Simulation summary

According to r²SCAN, tetragonal ordered Ba0.5Ca0.5HfO3 [#123] has a density ρ of 7.431 g/cc, a mean nearest-neighbour (NN) spacing of 2.233 Å, a length of lattice vector a of 5.843 Å, a c of 4.126 Å and an average Ca-site bond length (12 nearest neighbors) of 2.903 Å.

At the PBEsol level, rhombohedral ordered Rb0.5Li0.5TaO3 [#155] shows a density ρ of 7.363 g/cc, a mean nearest-neighbour (NN) spacing of 2.109 Å, a length of lattice vector a of 5.577 Å, a c of 13.82 Å and an average Rb-site bond length (12 nearest neighbors) of 2.809 Å.

At the PBE level, rhombohedral gold antimonide (Au5Sb) [#155] shows a density ρ of 15.99 g/cc, a mean nearest-neighbour (NN) spacing of 2.929 Å, a length of lattice vector a of 5.294 Å and an average Sb-site bond length (12 nearest neighbors) of 3.015 Å.

According to r²SCAN+rVV10, monoclinic MoSn2S3Se3 [#8] has a density ρ of 5.185 g/cc, a mean nearest-neighbour (NN) spacing of 2.519 Å, a length of lattice vector a of 19.80 Å, a b lattice parameter of 3.613 Å, a c of 5.971 Å and an angle between the a and c axes of the conventional cell of 92.13 degrees.

At the PBEsol level, monoclinic ordered ZnS0.25Se0.5Te0.25 [#12] shows a density ρ of 6.371 g/cc, a mean nearest-neighbour (NN) spacing of 2.554 Å, a length of lattice vector a of 12.57 Å, a b lattice parameter of 3.709 Å, a c of 6.591 Å and an angle between the a and c axes of the conventional cell of 100.7 degrees.

According to PBE+D3(BJ), trigonal ordered VHfS3.5Se0.5 [#156] has a density ρ of 5.454 g/cc, a mean nearest-neighbour (NN) spacing of 2.461 Å, a length of lattice vector a of 3.454 Å, a c of 22.47 Å and an average Hf-site bond length (6 nearest neighbors) of 2.510 Å.

Measurements on Sr2VO4 (I4/mmm) find a = 3.837, c = 12.543 Å (powder, 280 K, high-resolution synchrotron XRD). According to r²SCAN, alpha-Sr2VO4 [#139] has a density ρ of 5.241 g/cc, a mean nearest-neighbour (NN) spacing of 2.100 Å, a length of lattice vector a of 3.804 Å, a c of 12.71 Å and an average V-site bond length (6 nearest neighbors) of 1.935 Å.

Experiment gives Nb2O5 (phase not stated) a density of 4.55 g/cm³. At the r²SCAN level, orthorhombic Nb2O5 (niobia) [#59] shows a density ρ of 4.500 g/cc, a mean nearest-neighbour (NN) spacing of 1.857 Å, a length of lattice vector a of 3.821 Å, a b lattice parameter of 12.93 Å, a c of 3.970 Å and a shortest Nb–X distance (X any atom) of 1.780 Å.

When AlCu (C2/m) is measured, the density is 5.31 g/cm³ (η). According to PBEsol, eta2-AlCu (C2/m starting geometry) has a density ρ of 5.511 g/cc, a mean nearest-neighbour (NN) spacing of 2.447 Å, a length of lattice vector a of 11.96 Å, a b lattice parameter of 4.058 Å, a c of 6.833 Å and an angle between the a and c axes of the conventional cell of 124.7 degrees.

At the PBEsol level, tetragonal scandium calcium bismuth oxide (ScCa2BiO6) [#123] shows a density ρ of 5.229 g/cc, a mean nearest-neighbour (NN) spacing of 2.159 Å, a length of lattice vector a of 4.088 Å, a c of 8.171 Å and an average Ca-site bond length (12 nearest neighbors) of 2.908 Å.

According to PBE+D3(BJ), monoclinic titanium platinum telluride (TiPtTe4) [#10] has a density ρ of 8.192 g/cc, a mean nearest-neighbour (NN) spacing of 2.723 Å, a length of lattice vector a of 5.813 Å, a b lattice parameter of 3.915 Å, a c of 6.711 Å and an angle between the a and c axes of the conventional cell of 90.47 degrees.

According to PBEsol, orthorhombic silver niobium selenide (Ag3NbSe4) [#44] has a density ρ of 6.086 g/cc, a mean nearest-neighbour (NN) spacing of 2.509 Å, a length of lattice vector a of 7.741 Å, a b lattice parameter of 8.712 Å and a c of 11.85 Å.

According to PBEsol, cubic manganese magnesium indium carbide (Mn6MgInC2) [#225] (magnetic moments reversed on every other (111) plane) has a density ρ of 7.132 g/cc and a mean nearest-neighbour (NN) spacing of 2.081 Å.

According to rev-vdW-DF2, rhombohedral molybdenum tin telluride (MoSn2Te6) [#148] has a density ρ of 6.803 g/cc, a mean nearest-neighbour (NN) spacing of 2.796 Å, a length of lattice vector a of 7.362 Å, a c of 17.15 Å and an average Te-site bond length (3 nearest neighbors) of 2.934 Å.

As measured, MnCo2Ga (Fm-3m) has a = 5.77 Å (L21 full Heusler, 300 K, powder XRD). At the PBEsol level, Heusler MnCo2Ga shows a density ρ of 9.013 g/cc, a mean nearest-neighbour (NN) spacing of 2.439 Å, a length of lattice vector a of 5.633 Å and an average Ga-site bond length (8 nearest neighbors) of 2.439 Å.

Experiment gives Nb2CIn (P63/mmc) a density of 8.3 g/cm³ and a = 3.17 Å (MAX phase). At the r²SCAN level, Nb2CIn MAX phase [P63/mmc] shows a density ρ of 8.201 g/cc, a mean nearest-neighbour (NN) spacing of 2.401 Å, a length of lattice vector a of 3.181 Å, a c of 14.45 Å and an average In-site bond length (12 nearest neighbors) of 3.110 Å.

According to PBEsol, hexagonal hafnium vanadium nitride (HfVN2) [#187] has a density ρ of 10.82 g/cc, a mean nearest-neighbour (NN) spacing of 2.121 Å, a length of lattice vector a of 2.934 Å, a c of 5.299 Å and an average V-site bond length (6 nearest neighbors) of 2.091 Å.

Experimentally, La2O3 (P-3m1) has a density of 6.51 g/cm³ (approximate). According to PBE, hexagonal La2O3 (lanthanum(III) oxide) [#191] (starting from the P321 structure) has a density ρ of 4.692 g/cc, a mean nearest-neighbour (NN) spacing of 2.465 Å, a length of lattice vector a of 6.367 Å, a c of 3.285 Å and a shortest La–X distance (X any atom) of 2.465 Å.

According to PBEsol, trigonal zirconium tantalum germanide (ZrTa2Ge3) [#164] has a density ρ of 10.15 g/cc, a mean nearest-neighbour (NN) spacing of 2.619 Å, a length of lattice vector a of 3.742 Å, a c of 9.054 Å and an average Ge-site bond length (6 nearest neighbors) of 2.636 Å.

At the PBE level, tetragonal BaSrZrNbO6 [#99] shows a density ρ of 5.863 g/cc, a mean nearest-neighbour (NN) spacing of 2.225 Å, a length of lattice vector a of 4.149 Å, a c of 8.312 Å and an average Sr-site bond length (12 nearest neighbors) of 2.907 Å.

In the lab, PbSe (Fm-3m) shows a density of 8.273 g/cm³ (NaCl type, X-ray density from lattice constant) and a = 6.124 Å (halite, 298 K). According to rev-vdW-DF2, rock-salt PbSe [Fm-3m] has a density ρ of 8.095 g/cc, a mean nearest-neighbour (NN) spacing of 3.085 Å, a length of lattice vector a of 6.169 Å and a shortest Pb–X distance (X any atom) of 3.085 Å.

At the PBEsol level, MgZnO2 [R-3m] shows a density ρ of 5.294 g/cc, a mean nearest-neighbour (NN) spacing of 2.111 Å, a length of lattice vector a of 3.007 Å, a c of 14.62 Å and a shortest Zn–X distance (X any atom) of 2.141 Å.

According to PBEsol, monoclinic scandium lutetium fluoride (ScLuF6) [#10] has a density ρ of 5.403 g/cc, a b lattice parameter of 3.778 Å, a c of 6.524 Å, an angle between the a and c axes of the conventional cell of 90.24 degrees and an average Sc-site bond length (8 nearest neighbors) of 2.166 Å.

At the PBEsol level, rhombohedral Li6CSe [#166] shows a density ρ of 2.384 g/cc, a mean nearest-neighbour (NN) spacing of 2.183 Å, a length of lattice vector a of 4.010 Å, a c of 19.90 Å and a mean radius of the first coordination shell around the lithium site of 2.331 Å.

According to PBEsol, LiAgCO3 [P21/c] (P21 order with 83% unlike pairs) has a density ρ of 4.109 g/cc, a mean nearest-neighbour (NN) spacing of 1.542 Å, a length of lattice vector a of 5.277 Å, a b lattice parameter of 9.137 Å, a c of 6.960 Å and an angle between the a and c axes of the conventional cell of 122.6 degrees.

At the PBE level, monoclinic GeTi3O8 [#5] shows a density ρ of 1.996 g/cc, a mean nearest-neighbour (NN) spacing of 1.789 Å, a length of lattice vector a of 8.305 Å, a b lattice parameter of 8.306 Å, a c of 8.303 Å and an angle between the a and c axes of the conventional cell of 90.01 degrees.

According to PBEsol, monoclinic Pt-Ir-Ag compound Pt2IrAg [#12] has a density ρ of 18.99 g/cc, a mean nearest-neighbour (NN) spacing of 2.721 Å, a length of lattice vector a of 9.144 Å, a b lattice parameter of 2.744 Å, a c of 4.881 Å and an angle between the a and c axes of the conventional cell of 99.65 degrees.

At the PBEsol level, Ta2HfSi6 [C222] shows a density ρ of 8.866 g/cc, a mean nearest-neighbour (NN) spacing of 2.586 Å, a length of lattice vector a of 4.823 Å, a b lattice parameter of 8.301 Å, a c of 6.633 Å and an average Hf-site bond length (10 nearest neighbors) of 2.724 Å.

Experimentally, K2CO3 (P21/c) has a density of 2428 kg/m³ (293 K) and a = 5.64, b = 9.831, c = 6.834 Å (on the paper's own axes). According to r²SCAN, γ-pearl ash has a density ρ of 2.466 g/cc, a mean nearest-neighbour (NN) spacing of 1.769 Å, a length of lattice vector a of 5.635 Å, a b lattice parameter of 9.781 Å, a c of 6.845 Å and an angle between the a and c axes of the conventional cell of 99.38 degrees.

At the PBE level, triclinic ordered Mg0.5Cd0.25Zn0.25Te [#1] shows a density ρ of 4.547 g/cc, a mean nearest-neighbour (NN) spacing of 2.755 Å, a length of lattice vector a of 8.745 Å, a b lattice parameter of 8.754 Å and a c of 9.129 Å.

At the PBEsol level, cubic W-Au compound WAu [#221] shows a density ρ of 19.27 g/cc, a mean nearest-neighbour (NN) spacing of 2.773 Å, a length of lattice vector a of 3.201 Å and an average Au-site bond length (8 nearest neighbors) of 2.773 Å.

In experiments on LiNbO3 (R3c), the density is 4700 kg/m³ (single crystal, trigonal 3m). At the PBEsol level, LiNbO3 [Pnma] shows a density ρ of 4.693 g/cc, a mean nearest-neighbour (NN) spacing of 1.982 Å, a length of lattice vector a of 5.394 Å, a b lattice parameter of 7.512 Å, a c of 5.164 Å and a shortest Nb–X distance (X any atom) of 1.975 Å.